{"compound": "Cd2AsI", "space_group": "R-3m", "system": "-2% biaxial strain in the (10-10) plane", "method": "PBEsol", "perpendicular strain ε⊥ along the (10-10) normal [%]": 2.041}
{"compound": "Ga3InP3As", "space_group": "P3m1", "method": "PBE", "ΔEf [eV/atom]": -0.32}
{"compound": "double perovskite ReFeCa2O6", "method": "r2SCAN", "largest atomic spin magnetic moment [μB]": 3.850, "experiment": "ordered moment 4 μB (for Fe, give or take 0.2, in one of two coexisting monoclinic phases, at 2 K, by neutron diffraction, on a powder)"}
{"compound": "Bi2La", "space_group": "Cmce", "system": "+1% biaxial strain in the (010) plane", "method": "PBEsol", "elastic strain energy [meV/atom]": 1.895, "mean in-plane stress (negative in compression) [GPa]": 1.045}
{"compound": "Cu2AsCl", "space_group": "P-6m2", "system": "at 8 GPa", "method": "PBE+D3(BJ)", "near-Fermi-level density of states (DOS, window half-width ≈ 0.4 eV) [states/eV per atom]": 0.262}
{"compound": "HfSn3Se8", "space_group": "R-3m", "method": "PBE", "density [g/cm3]": 5.794, "mean nearest-neighbour (NN) spacing [Å]": 2.723, "unit-cell edge length a [Å]": 7.834, "cell parameter along the c axis [Å]": 18.87, "average Se-site bond length (3 nearest neighbors) [Å]": 2.744}
{"compound": "4H-ZnS", "space_group": "P63mc", "system": "started as P63mc (form 2)", "method": "PBE+D3(BJ)", "remark": "doubtful: it includes the strain energy of another functional's geometry", "total energy with respect to the P63mc structure (form 1) [meV/atom]": 0.90}
{"compound": "Cu3Au3InSn", "space_group": "Pmm2", "method": "LDA", "V/N [Å³/atom]": 16.7}
{"compound": "Ta2O5", "space_group": "Pmm2", "method": "PBEsol", "V/N [Å³/atom]": 12.4, "experiment": "Ta2O5 (Pmmm): volume 12.73 Å³/atom (diffraction)"}
{"compound": "ordered AlSb0.25As0.75", "space_group": "P-43m", "method": "TPSS", "ΔEf [eV/atom]": -0.37}
{"compound": "NiCo2Fe3", "space_group": "Cmmm", "method": "revPBE", "near-Fermi-level density of states (DOS, window half-width ≈ 0.2 eV) [states/eV per atom]": 0.876, "spin polarization near the Fermi level [%]": -70.05, "largest atomic spin magnetic moment [μB]": 2.698}
{"compound": "AlCu2ScO4", "space_group": "P-3m1", "method": "GW (G0W0@PBE)", "theoretical lowest direct bandgap [eV]": 3.522}